First-principles data

compound & symmetry & case & theory & remark & result & experimental value \\
\hline
Cd$_2$Ni$_3$Si & No. 166 & - & r²SCAN & - & atomic volume 13.5 Å³ per atom & - \\
scheelite-type BaWO$_4$ & No. 88 & - & PBEsol & - & lowest optical phonon frequency at Γ (imaginary shown as negative) 58.67 1/cm; isotropic average of the lattice thermal conductivity tensor at 300 K 2.163 W/(m K); κ$_{ph}$(300 K) perpendicular to the c axis 2.275 W/(m K); c-axis component of the lattice thermal conductivity tensor at 300 K 1.938 W/(m K); average lattice thermal conductivity of the isotopically pure crystal at 300 K 2.168 W/(m K) & thermal conductivity = 3 W/(m K) (tetragonal), thermal conductivity = 2.32 W/(m K) (in the basal plane, at 323 K, by the laser flash method, on a single crystal), thermal conductivity = 2.26 W/(m K) (along c, at 323 K, by the laser flash method, on a single crystal) \\
NiMgZn$_5$ & No. 123 & - & MACE-MPA-0 (machine-learned potential) & - & ΔH$_f$ -0.03 eV per atom & - \\
Sr4SbPBr2 & I-4m2 & - & PET-OMAD-S (machine-learned potential) & - & polycrystalline transverse sound velocity 2.029 km s⁻¹; Debye temperature derived from elastic moduli 209.3 K & - \\
Ba$_2$Bi$_2$O$_2$S$_3$ & No. 12 & under biaxial strain of -1.5% in the (100) plane & CHGNet 0.3.0 (machine-learned potential) & - & atomic volume 25.0 Å³ per atom & - \\
CsLiAg$_2$Br$_4$ & No. 23 & - & PET-OMAD-S (machine-learned potential) & - & highest zone-center phonon frequency of the computed cell 293.5 1/cm & - \\
In$_2$Ga$_2$N$_3$As & No. 25 & - & HSE06 & - & atomic volume 15.8 Å³ per atom & - \\
Sb4O2S2TeSe & Cm & - & PBEsol & - & theoretical VBM–CBM gap 0.60 eV & - \\
MgMo$_2$S$_4$ & No. 227 & - & LDA & doubtful: it includes the strain energy of another functional's geometry & ΔH$_f$ -0.78 eV per atom & - \\
NaBaZr2O6 & P4/mmm & - & SevenNet-0 (machine-learned potential) & - & atomic volume 15.1 Å³ per atom & - \\
Pt2SSe & P-4m2 & -1% uniaxial strain along [110] & SG4 & - & total energy per atom referenced to zero strain 0.190 meV atom⁻¹; longitudinal stress in uniaxial tension (+) or compression (−) -0.291 GPa & - \\
AgGaI$_4$ & No. 82 & 3 GPa & PET-OMAD-S (machine-learned potential) & - & atomic volume 32.0 Å³ per atom & - \\
Zr$_2$Ta$_2$Cu & No. 139 & - & PBEsol & - & density of states within about 0.2 eV of the Fermi energy 1.163 states/eV per atom; shear modulus (VRH average) 44.92 GPa; aggregate Young's modulus Y (VRH) 121.8 GPa; elastic constant C$_{11}$ 207.8 GPa; elastic constant C$_{12}$ 115.8 GPa; elastic constant C$_{13}$ 120.0 GPa & - \\
Cu$_2$ZnSnS$_3$Se & No. 1 & uniaxial [010] strain of -1% & r²SCAN & - & longest center-to-vertex distance in the Sn coordination polyhedron 2.544 Å; average transverse strain 0.381 % & - \\
Rh2Bi2SeS & P21 & - & PBEsol & - & atomic volume 19.9 Å³ per atom & - \\
Zr$_3$NbAl$_2$C$_2$ & No. 156 & - & PBEsol & - & K$_0$ 143 GPa & - \\